## low quartz (silicon(IV) oxide)
GW (G₀W₀@PBE) results
calculated smallest direct gap: 9.186 eV
experiment: SiO2 (P42/mnm): optical gap = 8.75 eV (single crystal, 290 K, optical absorption threshold)

## Pb3Se2Te [P-3m1, #164], -1.5% biaxial strain in the (0001) plane
LDA (VWN) results
remark: doubtful: the gap is so narrow that the bands may be crossed or inverted
calculated smallest direct gap: 0.263 eV

## cubic SrTiO3 [Pm-3m], on the lattice of BaTiO3
GW (G₀W₀@LDA) results
calculated smallest direct gap: 3.541 eV
experiment: unstrained SrTiO3 (cubic perovskite, Pm-3m): smallest direct gap = 3.75 eV (Γ-Γ)

## IPTi [P3m1, #156]
vdW-DF2 results
calculated smallest direct gap: 0.979 eV

## HfOS [P213]
PBE0@PBE results
calculated smallest direct gap: 5.578 eV

## 1T-SSeSn
r2SCAN+D3(BJ) results
calculated smallest direct gap: 1.793 eV

## O6SnSr2Ti [P4/mmm, #123], +3.38% shear strain between [001] and [100]
HSEsol results
calculated smallest direct gap: 4.537 eV

## rock salt scandium(III) nitride [Fm-3m, #225]
PBE0 results
remark: doubtful: the step to a band edge, which was taken from another method's bands, may not hold here
calculated smallest direct gap: 2.707 eV
experiment: smallest direct gap = 2.1 eV (rock-salt)

## Cu2Se [Pn-3m]
HSE results
calculated smallest direct gap: 2.893 eV
experiment: Cu2Se (α, Fm-3m): band gap = 1.25 eV

## 3C-aluminium nitride
HSE results
calculated smallest direct gap: 5.387 eV
experiment: AlN (F-43m): smallest direct gap = 5.93 eV (film, spectroscopic ellipsometry)

## Zn2InAl3O8 [R-3m], +3.6% shear strain between [1-100] and [0001]
r2SCANh results
calculated smallest direct gap: 4.458 eV

## rock-salt BaS [Fm-3m]
LDA (VWN) results
calculated smallest direct gap: 2.092 eV
experiment: smallest direct gap = 3.94 eV (NaCl structure, 2 K, at X)